Sr2Cu2ZnO2Se2 (space group I4/mmm) / HSE06 / computed minimum vertical band gap 2.126 eV [experiment: band gap = 2.2 eV]
BeCd4Se5 (space group I-4) / HSE06 / computed minimum vertical band gap 1.943 eV / directionally averaged hole effective mass (harmonic mean) 0.304 m_e
MoCl6 (space group P-31m) / TPSS / computed minimum vertical band gap 1.088 eV
Li2MgSiS4 (space group I-4), (001) plane strained biaxially by -1% / HSE06 / computed minimum vertical band gap 4.767 eV / E(ε) − E(0) 0.582 meV atom⁻¹ / average in-plane normal stress (+ tensile, − compressive) -0.443 GPa
SiGeS4 (space group I-4), (100) plane strained biaxially by -2% / PBEsol / computed minimum vertical band gap 2.478 eV
C18H12Cl4 (space group P-1) / LC-ωPBE / computed minimum vertical band gap 6.549 eV
Na3VSSe3 (space group R3m) / MS2 / computed minimum vertical band gap 2.156 eV
BaP2O4H4 (space group Ccce), -0.5% strain applied along the [001] axis / DD-r²SCANH / computed minimum vertical band gap 8.565 eV
In2Ga2P3As (space group R3m) / HSE06 / computed minimum vertical band gap 1.271 eV
C13H16Ru (space group P-1), at 2 GPa / r²SCAN+D3(BJ) / computed minimum vertical band gap 3.454 eV
Cd2Ge2Sb3P (space group C2), lattice fixed to that of Zn2Ge2Sb3P / HISS+SOC / computed minimum vertical band gap 1.077 eV
BaCaHgP2 (space group Cmc21) / PBEsol / computed minimum vertical band gap 0.502 eV
ScGeIO6 (space group P312), lattice fixed to that of ScPbIO6 / HSE06 / computed minimum vertical band gap 3.262 eV / median optical excitation energy 7.876 eV
C6Br4S4 (space group P2_1/c) / LDA / computed minimum vertical band gap 1.066 eV
CsPbSiO3F (space group P-6m2), lattice fixed to that of CsPbCO3F / r2SCAN / computed minimum vertical band gap 4.084 eV
alpha-cristobalite SiO2 (space group P4_12_12) / HSE06 / computed minimum vertical band gap 7.337 eV [experiment: SiO2 (P42/mnm): optical gap = 8.75 eV (single crystal, 290 K, optical absorption threshold)]